With DFT-PBEsol, we obtain for Pb2SnTiO6 in P4mm ((001) plane strained biaxially by -4.5%, remaining dimensions unchanged) an E_strained − E_unstrained of 68.92 meV/atom and an average in-plane stress (σxx + σyy)/2 (tensile > 0) of -20.64 GPa.

With DFT-PBEsol, we obtain for CaPd2Ge2 in I4/mmm (biaxially strained by +3% in the (001) plane) an average DOS within approximately ±0.2 eV of the Fermi level of 0.523 states/eV per atom, an E_strained − E_unstrained of 7.557 meV/atom and an average in-plane stress (σxx + σyy)/2 (tensile > 0) of 2.301 GPa.

Calculations on half-Heusler YPdBi in F-43m ([110] axis strained by +3%, remaining dimensions unchanged) with DFT-r2SCAN yield an E_strained − E_unstrained of 9.207 meV/atom and a longitudinal stress in uniaxial tension (+) or compression (−) of 3.886 GPa.

Calculations on InTaC2 in P63mc with DFT-PBE yield a hole effective mass mh* harmonically averaged over directions of 1.035 m_0.

Calculations on MoP in P63/mmc (NiAs-type starting geometry) with PET-MAD-S 1.6 (machine-learned potential) yield an average volume per atom of 14.3 Å³ per atom. Experimentally, MoP (P-6m2) has a volume of 14.35 Å³/atom (diffraction).

Calculations on YMn3V3Ge6 in P6mm with PET-OMat-S (machine-learned potential) (remark: without LO-TO splitting) yield a highest Γ-point phonon frequency of 309 1/cm.

Calculations on NbN in Fm-3m with PET-OMat-S (machine-learned potential) yield a Voigt–Reuss–Hill shear modulus of 68.97 GPa, a VRH-averaged elastic modulus E of 190.6 GPa, a c11 of 547.0 GPa, a c12 of 130.6 GPa, a c44 of 25.81 GPa and an isotropic Poisson ratio (VRH) of 0.382. Experiment gives NbN (Fm-3m) a shear modulus of 165 GPa (Voigt average of elastic constants measured by neutron scattering), a Young's modulus of 400 GPa (sound velocity), a C11 of 608 GPa (295 K, neutron scattering), a C12 of 134 GPa (295 K, neutron scattering), a C44 of 117 GPa (295 K, neutron scattering) and a Poisson's ratio of 0.26 (sound velocity).

With DFT-PBEsol, we obtain for Hg4S3Te in Cm a volumetric mass density of 7.733 g/cm^3, a mean nearest-neighbour distance of 2.565 Å, a lattice parameter a of 15.80 Å, a length of lattice vector b of 4.272 Å, a unit cell dimension c of 7.360 Å and a cell angle beta (conventional cell) of 117.5 °.

Calculations on TaVO5 in I4mm with DFT-PBEsol yield a lattice parameter a of 5.091 Å, a unit cell dimension c of 9.154 Å, a volumetric mass density of 4.365 g/cm^3, a mean nearest-neighbour distance of 1.797 Å, a shortest center-to-vertex distance in the V coordination polyhedron of 1.753 Å and a first-shell V bond distance (max.) of 1.799 Å.

Calculations on TaRh3 in Pm-3m (cell parameters taken from TaCo3) with DFT-PBE yield a mean nearest-neighbour distance of 2.568 Å and a mean Rh-site bond distance (CN = 12) of 2.568 Å.

With DFT-PBEsol, we obtain for LiScF4 in R-3m (P = 5 GPa) an average volume per atom of 10.4 Å³ per atom.

Calculations on Mn2Te3 in R-3c (biaxially strained by +1.6% in the (0001) plane) with DFT-r2SCAN yield an average DOS within approximately ±0.2 eV of the Fermi level of 0.582 states/eV per atom and a largest on-site spin moment of 3.579 μ_B.

Calculations on Cd5HgZn2Se8 in P3m1 (uniaxially strained by +2% along [0001]) with HSE06@PBE yield a theoretical band-gap energy of 0.82 eV.

With PBEsol+D3, we obtain for a two-dimensional structure of In3GaTe4 (biaxially strained in plane by +3%) an ionization potential (IP) of 5.31 eV.

Calculations on CoAgCu2 in C2/m ((001) plane strained biaxially by +3%, remaining dimensions unchanged) with DFT-PBEsol yield a net magnetization of 0.41 Bohr magnetons per atom.

Calculations on Zr3GeO8 in Pmm2 with DFT-PBEsol yield a theoretical band-gap energy of 2.10 eV.

Calculations on LaBiSc2O6 in R32 (P = 7.5 GPa) with SCAN yield a theoretical band-gap energy of 2.06 eV.

With rVV10, we obtain for CsCl-type AuLi in Pm-3m a bulk modulus B of 56 GPa.

Calculations on a two-dimensional structure of CrCl3 (biaxially strained in plane by +3%) with DFT-PBE (remark: without LO-TO splitting) yield a highest Γ-point phonon frequency of 352 1/cm.

Calculations on BaCa2F6 in P-3m1 with HSE03 yield a theoretical minimum direct band gap of 8.874 eV.

With DFT-PBE, we obtain for BaPtSn in P-6m2 an average DOS within approximately ±0.2 eV of the Fermi level of 0.872 states/eV per atom.

Calculations on Hg2BiCl in R3m with PW91 (remark: doubtful) yield a ⟨vF⟩ of 3.153 10⁵ m/s.

With DFT-PBEsol, we obtain for In3AlN4 in Pc (biaxially strained by +1% in the (001) plane) a theoretical minimum direct band gap of 0.324 eV.

Calculations on rock-salt SnTe in Fm-3m with DFT (LDA) yield an average volume per atom of 30.8 Å³ per atom. Experimentally, it has a volume of 31.55 Å³/atom (diffraction).

Calculations on WMoS4 in P-6m2 (uniaxially strained by -2.4% along [11-20]) with PBE+D3(BJ) yield a total (electronic + ionic) dielectric constant of 12.2.

Calculations on ZrS2 in Fm-3m with DFT-PBEsol yield a ⟨vF⟩ of 3.407 10⁵ m/s, a c11 of 209.7 GPa, a c12 of 62.87 GPa and a c44 of -10.06 GPa.

With DFT-PBEsol, we obtain for Zn2SnGeO6 in R3 (biaxially strained by +0.75% in the (10-10) plane) an average volume per atom of 10.5 Å³ per atom.

With DFT-PBE, we obtain for Mg3Zn4O7 in R3m (R3m ordering, 43% unlike pairs) a volumetric mass density of 4.306 g/cm^3, a mean nearest-neighbour distance of 1.993 Å, a lattice parameter a of 3.271 Å and a unit cell dimension c of 55.74 Å.

With PET-OMAD-S (machine-learned potential), we obtain for Si5CGe4 in R3m an average volume per atom of 18.9 Å³ per atom.

With DFT-PBEsol, we obtain for YZrPt4 in F-43m a volumetric mass density of 15.05 g/cm^3, a mean nearest-neighbour distance of 2.807 Å, a lattice parameter a of 7.511 Å and a mean Y-site bond distance (CN = 16) of 3.149 Å.

With DFT-r2SCAN, we obtain for AgCu2Sn in R-3m (P = 4.5 GPa) an average volume per atom of 15.2 Å³ per atom.

With MACE-MPA-0 (machine-learned potential), we obtain for Ga6P4SbAs in Pm (biaxially strained by -1.2% in the (001) plane) an average volume per atom of 22.3 Å³ per atom.